{"compound": "tetragonal TaGa2Al (112) surface", "space_group": "I4/mmm", "method": "RPBE", "RPBE-calculated carbon adsorption energy ΔE_C* [eV]": 2.37}
{"compound": "cubic Mn2Au3", "space_group": "P4132", "method": "r2SCAN", "mean atomic volume [A^3/atom]": 16}
{"compound": "orthorhombic strontium plumbate", "method": "r2SCAN", "formation energy [eV atom⁻¹]": -1.9, "experimental value": "formation enthalpy -949.4 kJ/mol, or -1.968 eV/atom (powder, 298.15 K, isoperibol solution calorimetry in 6M HCl)"}
{"compound": "MgTi36InSi16N18", "space_group": "Pm", "method": "r2SCAN", "compression modulus [GPa]": 187}
{"compound": "rhombohedral W7Fe12Ga6", "space_group": "R-3m", "method": "r2SCAN", "crystal density [g/cm³]": 11.51, "formation energy ΔEcp relative to the most competing phases [meV/atom]": 148, "cohesive energy (E_coh) [eV atom⁻¹]": 5.09, "D(EF) [per eV per atom]": 0.47}
{"compound": "enargite-type Cu3SbS4", "method": "r2SCAN", "crystal density [g/cm³]": 4.73, "formation energy ΔEcp relative to the most competing phases [meV/atom]": 21, "cohesive energy (E_coh) [eV atom⁻¹]": 3.56, "experimental value": "Cu3SbS4 (famatinite, I-42m): density 4.687 g/cm³ (299 K, X-ray density)"}
{"compound": "monoclinic Ba2Zn(BO3)2", "space_group": "C2/m", "method": "r2SCAN", "mean atomic volume [A^3/atom]": 13, "experimental value": "Ba2Zn(BO3)2 (Pca21): volume 15.12 Å³/atom (diffraction)"}
{"compound": "triclinic Mn8Sb16O33", "space_group": "P1", "method": "r²SCAN+U", "magnetic moment per atom [Bohr magnetons per atom]": 0.0}
{"compound": "cubic Nb6AgBi (100) surface", "space_group": "Pm-3", "method": "r2SCAN", "adsorption energy of intact H2O (r²SCAN) [eV]": -0.84}
{"compound": "BiIn2O2F5", "space_group": "Pnma", "method": "r²SCAN+rVV10", "compression modulus [GPa]": 87}
{"compound": "beta-TeO2", "space_group": "Pbca", "method": "r²SCAN+rVV10", "mean atomic volume [A^3/atom]": 15, "experimental value": "volume 15.36 Å³/atom (diffraction)"}
{"compound": "monoclinic SrZnAs2", "space_group": "P21/m", "method": "r²SCAN+rVV10", "shear modulus μ [GPa]": 34, "Young's modulus E [GPa]": 84}
{"compound": "hexagonal ThFeP", "space_group": "P63/mmc", "method": "r2SCAN", "mean atomic volume [A^3/atom]": 19}
{"compound": "orthorhombic RhPdAuIn2", "space_group": "Cmmm", "method": "r²SCAN+rVV10", "shear modulus μ [GPa]": 39, "Young's modulus E [GPa]": 108}
{"compound": "tetragonal TiSn2O4", "space_group": "P42/mbc", "method": "HSE06", "theoretical VBM–CBM gap [eV]": 2.0, "experimental value": "band gap 1.5 eV (powder, surface photovoltage spectroscopy)"}
{"compound": "trigonal Nb4V12Au8C11", "space_group": "P3m1", "method": "r2SCAN", "formation energy [eV atom⁻¹]": -0.5}